{"formula": "HfNbSi4Zr2", "sg": "Pm", "xc": "DFT (LDA)", "atomic volume [Å3/atom]": 16.3}
{"formula": "SrCuSb", "sg": "P63/mmc", "case": "+2% uniaxial strain along [0001], other dimensions held", "xc": "DFT (r2SCAN)", "strain energy [meV atom⁻¹]": 2.194, "σ (uniaxial, tension positive) [GPa]": 1.393}
{"formula": "SeSnTe", "sg": "P3m1", "case": "(0001)-plane biaxial strain: -2%", "xc": "PBE+D3(BJ)", "length of lattice vector a [Å]": 4.037, "cell parameter along the c axis [Å]": 5.754, "crystal density [g/cc]": 6.650, "mean nearest-neighbour (NN) spacing [Å]": 2.858, "shortest Te nearest-neighbour distance [Å]": 2.940}
{"formula": "ZnO", "sg": "F-43m", "xc": "DFT (PBE)", "remark": "doubtful", "ε_s": 11.7, "expt.": "ZnO (P63mc): static permittivity = 8.75"}
{"formula": "MgNiZn8O10", "sg": "Cm", "xc": "PBE+U", "calculated band gap on the k-point mesh, which may exceed the true gap (0 if below 0.1 eV) [eV]": 0.60}
{"formula": "alpha-AlHO2", "xc": "DFT (PBEsol)", "remark": "without LO-TO splitting", "highest Γ-point phonon frequency [cm^-1]": 2594, "expt.": "AlHO2 (boehmite, orthorhombic, Cmc21): highest zone-centre phonon = 3290 cm⁻¹ (powder, 300 K, FTIR)"}
{"formula": "Zr3C", "sg": "P6322", "xc": "DFT (r2SCAN)", "density of states within about 0.2 eV of the Fermi energy [states/eV per atom]": 0.837}
{"formula": "AuCu6", "sg": "R-3m", "xc": "PET-OMat-S (machine-learned potential)", "G_H [GPa]": 39.72, "polycrystalline Young's modulus (Hill) [GPa]": 108.8, "elastic constant C11 [GPa]": 206.1, "elastic constant C12 [GPa]": 119.3, "elastic constant C13 [GPa]": 97.62, "elastic constant C33 [GPa]": 215.2}
{"formula": "GePt4Si", "sg": "C2/m", "xc": "DFT (PBE)", "remark": "doubtful: it includes the strain energy of another functional's geometry", "heat of formation [eV atom⁻¹]": -0.54}
{"formula": "GeHgMn2", "sg": "Pmmm", "xc": "DFT (PBE)", "density of states within about 0.2 eV of the Fermi energy [states/eV per atom]": 0.723, "average electron speed at the Fermi level [10⁵ m/s]": 2.911, "DOS spin polarization near E_F [%]": -27.42, "largest local spin magnetic moment μ_spin [μ_B]": 2.971}
{"formula": "HfSSe3Sn", "case": "ultrathin sheet, in-plane strain: -1.5%, biaxial", "xc": "DFT (r2SCAN)", "strain energy [meV atom⁻¹]": 5.435, "mean in-plane stress (σ_xx + σ_yy)/2 (negative in compression) [N/m]": -1.359}
{"formula": "Pb2ZrTiO6", "sg": "Pmm2", "xc": "DFT (r2SCAN)", "remark": "doubtful: it includes the strain energy of another functional's geometry", "heat of formation [eV atom⁻¹]": -2.68}
{"formula": "Ga8Se5S3", "sg": "P3m1", "case": "-1% biaxial strain in the (0001) plane", "xc": "r2SCAN+D3(BJ)", "length of lattice vector a [Å]": 3.652, "cell parameter along the c axis [Å]": 31.96, "crystal density [g/cc]": 4.717, "mean nearest-neighbour (NN) spacing [Å]": 2.397, "shortest Se nearest-neighbour distance [Å]": 2.426, "maximum first-shell bond length around selenium [Å]": 2.427}
{"formula": "rock-salt niobium(III) nitride", "xc": "PET-MAD-S 1.6 (machine-learned potential)", "G_H [GPa]": 74.43, "polycrystalline Young's modulus (Hill) [GPa]": 203.2, "elastic constant C11 [GPa]": 560.6, "elastic constant C12 [GPa]": 96.44, "elastic constant C44 [GPa]": 26.06, "expt.": "shear modulus = 165 GPa (Voigt average of elastic constants measured by neutron scattering), Young's modulus = 360 GPa (cubic, 298 K), C11 = 608 GPa (295 K, neutron scattering), C12 = 134 GPa (295 K, neutron scattering), C44 = 117 GPa (295 K, neutron scattering)"}
{"formula": "FeNbO4Tl", "sg": "P4322", "xc": "PBE+U", "largest local spin magnetic moment μ_spin [μ_B]": 3.760}
{"formula": "CsMoO6V", "sg": "Imma", "xc": "PBE+U", "largest local spin magnetic moment μ_spin [μ_B]": 0.000}
{"formula": "C14 Mn2Ti", "case": "(0001)-plane biaxial strain: +1.2%", "xc": "DFT (r2SCAN)", "atomic volume [Å3/atom]": 15.8, "expt.": "unstrained Mn2Ti (P63/mmc): volume = 13.38 Å³/atom (diffraction)"}
{"formula": "Na2OS", "sg": "P31m", "xc": "DFT (PBE)", "atomic volume [Å3/atom]": 18.0}
{"formula": "AlCuNb2", "sg": "Pmmm", "case": "(001)-plane biaxial strain: +1%", "xc": "DFT (r2SCAN)", "density of states within about 0.2 eV of the Fermi energy [states/eV per atom]": 0.624, "strain energy [meV atom⁻¹]": 2.724, "average in-plane normal stress (+ tensile, − compressive) [GPa]": 2.583}
{"formula": "C5Si4Sn", "sg": "Imm2", "xc": "PET-OMAD-S (machine-learned potential)", "remark": "without LO-TO splitting", "highest Γ-point phonon frequency [cm^-1]": 845}
{"formula": "AlF5Mn", "sg": "Cmcm", "case": "FM", "xc": "DFT (LDA)", "largest local spin magnetic moment μ_spin [μ_B]": 4.882, "expt.": "AlF5Mn (phase not stated): ordered moment = 4.05 μB (for Mn, 1.2 K)"}
{"formula": "CoZn5O6", "sg": "P3m1", "case": "+2% biaxial strain in the (0001) plane, other dimensions held", "xc": "DFT (PBEsol)", "net magnetic moment μ [Bohr magnetons per atom]": 0.25}
{"formula": "Rb2VNbO6", "sg": "Fm-3m", "xc": "DFT (PBEsol)", "remark": "doubtful", "⟨ε_∞⟩": 10.82, "direction-averaged n(0)": 3.289}
{"formula": "Mn6O", "sg": "P-31m", "xc": "CHGNet 0.3.0 (machine-learned potential)", "remark": "doubtful: it relaxed to a cell whose proportions differ from the given one's by over 8%", "G_H [GPa]": 55.34, "polycrystalline Young's modulus (Hill) [GPa]": 152.7, "elastic constant C11 [GPa]": 319.1, "elastic constant C12 [GPa]": 196.7, "elastic constant C13 [GPa]": 147.9, "elastic constant C33 [GPa]": 292.9}